First-principles data

crystal & symmetry & functional & formation energy [eV per atom] & measured \\
\hline
cubic Zn6HfO8 & Fm-3m & r2SCAN+D3(BJ) & -1.88 & - \\
BeNbOsGa & F-43m & HSE06 hybrid DFT & -0.29 & - \\
tetragonal Co2FeAl & P4/mmm & r2SCAN meta-GGA & -0.38 & Co2FeAl (alloy, Pm-3m): formation enthalpy = -90 kJ/mol (298 K, high-temperature direct synthesis calorimetry) \\
orthorhombic CsLaCdTe3 & Cmcm & r2SCAN meta-GGA & -1.39 & - \\
NaIn3P2Te2 & P-4m2 & DFT (PBEsol) & -0.34 & - \\
triclinic Bi4O7 & P-1 & HSE06 hybrid DFT & -1.01 & - \\
monoclinic SrGdO4 & Cm & MACE-MPA-0 (machine-learned potential) & -2.52 & - \\
monoclinic Mo3S4Se2 & Cm & rVV10 & -0.65 & - \\
Ru3ZnSiGe & I4/mmm & r2SCAN meta-GGA & -0.32 & - \\
MgZrPdAl & F-43m & PET-OMat-S (machine-learned potential) & -0.49 & - \\
trigonal InPCl6 & P312 & rVV10 & -0.95 & - \\
monoclinic MgSbS2Cl & C2/m & mBEEF & -1.08 & - \\
B3P2Sb & P3m1 & r2SCAN meta-GGA & -0.06 & - \\
rhombohedral AgAuSn & R-3m & DFT (PBEsol) & -0.07 & - \\
tetragonal sodium tetraiodoaluminate (NaAlI4) & I-4 & PET-OMAD-S+D3(BJ) (machine-learned potential) & -1.13 & - \\
orthorhombic Sr2IrRuFe2Pb4 & C222 & DFT (PBEsol) & 0.17 & - \\